Simulation summary

formula  space group  theory  volume [Å³ per atom]  experiment
RhLaAs  P63/mmc  r2SCAN  22.0  RhLaAs (I41md): volume 21.84 Å³/atom (diffraction)
RuGdP  P4/nmm  r2SCAN  18.5  -